First-principles data

We ran DFT (PBEsol) on GaIn₄As₂Sb₃ in R3m, No. 160 and found that its V/N is 30.9 A^3/atom. We ran PET-OMat-S (machine-learned potential) on ordered SrSe₀.₅S₀.₅ in P4/mmm, No. 123 and found that its V/N is 29.6 A^3/atom. When ScAlO3 in Cm is calculated with DFT (r2SCAN), the V/N is 10.8 A^3/atom. In experiments on ScAlO3 (Pnma), the volume is 9.30 Å³/atom (283 K, diffraction). When Zn₆SeSTe₄ in C2, No. 5 is calculated with Stillinger-Weber (force field), the V/N is 26.0 A^3/atom. When delta-SnAu is calculated with PET-OMAD-S (machine-learned potential), the V/N is 22.5 A^3/atom. When SnAu (P63/mmc) is measured, the volume is 22.35 Å³/atom (diffraction). When ordered TlSe₀.₂₅S₀.₇₅ in Fmm2, No. 42 is calculated with DFT (PBEsol), the V/N is 25.9 A^3/atom. When Ti₂PbSrO₆ in Fm-3m, No. 225 is calculated with DFT (PBE), the V/N is 12.4 A^3/atom. When SnMg₄SiGe₂O₁₂ in P1, No. 1 is calculated with rigid-ion Morse (force field), the V/N is 11.2 A^3/atom. When TaAgK₂S₄ in Fddd, No. 70 is calculated with DFT (PBE), the V/N is 29.2 A^3/atom. Experiment gives TaAgK2S4 (Fddd) a volume of 27.69 Å³/atom (diffraction). When Bi₂Te₂Se in R-3m, No. 166 is calculated with PBE+D4, the V/N is 31.7 A^3/atom. When Ta₃HfO₈ in C2/m, No. 12 is calculated with DFT (PBEsol), the V/N is 11.9 A^3/atom. We ran PBE+D3(BJ) on 4H-SnS₂ and found that its V/N is 22.6 A^3/atom.